Computed values

At the DFT (LDA) level, orthorhombic Pt<sub>2</sub>GePb in Pmn2<sub>1</sub>, No. 31 shows a density of electronic states g(E) within roughly 0.2 eV on either side of the Fermi level of 0.338 states/eV per atom. At the hybrid DFT (HSE06) level, tetragonal SnPbO<sub>3</sub> in P4mm, No. 99 shows a calculated band-gap energy of 2.02 eV. In experiments on SnPbO3 (Fd-3m), the band gap is 2.8 eV (powder, UV-vis diffuse reflectance). At the r2SCAN+rVV10 level, cubic LuK<sub>3</sub>I<sub>6</sub> in Fm-3m, No. 225 shows a m<sub>e</sub>* of 0.40 m_0. At the DFT (PBEsol) level, rhombohedral MnW<sub>3</sub> in R-3m, No. 166 (lattice fixed to that of W<sub>3</sub>Re) shows an average nearest-neighbor distance of 2.715 angstrom and a mean Mn-site bond distance (CN = 8) of 2.717 angstrom. According to PET-MAD-S 1.6 (machine-learned potential), WN in P63mc has a volume of 11.9 Å³ per atom. Experimentally, WN (P-6m2) has a volume of 10.23 Å³/atom (diffraction). At the GFN1-xTB (tight binding) level, wurtzite GaAs (-2.25% strain applied along the [11-20] axis) shows a lowest ω<sub>opt</sub>(Γ) (< 0 if imaginary) of 45.89 cm-1. According to rev-vdW-DF2, zinc-blende InP in F-43m (remark: without LO-TO splitting) has a maximum zone-center phonon frequency (no LO-TO splitting) of 289 cm-1. Measurements on InP (F-43m) find a highest zone-centre phonon of 305 cm⁻¹ (zinc blende, single crystal, 300 K, Raman scattering). According to WC, tetragonal Pd<sub>5</sub>CoFe<sub>2</sub> in P4/mmm, No. 123 (+1.5% (100) biaxial strain, out-of-plane dimension fixed) has a density of electronic states g(E) within roughly 0.2 eV on either side of the Fermi level of 0.694 states/eV per atom, a DOS spin polarization near E<sub>F</sub> of -54.62 % and a maximum spin magnetic moment on a single atom of 3.178 Bohr magnetons. At the MACE-MPA-0 (machine-learned potential) level, orthorhombic PbTiSr<sub>2</sub>O<sub>6</sub> in Amm2, No. 38 shows a volume of 14.5 Å³ per atom. At the WC level, orthorhombic Ni<sub>5</sub>CoFe<sub>2</sub> in Pmmm, No. 47 (-2.4% (100) biaxial strain, out-of-plane dimension fixed) shows a calculated band-gap energy of 0.00 eV. According to GFN1-xTB (tight binding), wurtzite InN in P6<sub>3</sub>mc, No. 186 has a volume of 17.4 Å³ per atom. Measurements on InN (P63mc) find a volume of 15.39 Å³/atom (diffraction). At the DFT (PBEsol) level, orthorhombic TiZrHf<sub>2</sub>O<sub>8</sub> in C222, No. 21 ((001) in-plane biaxial strain of +3.6%) (remark: doubtful) shows a m<sub>e</sub>* of 0.98 m_0.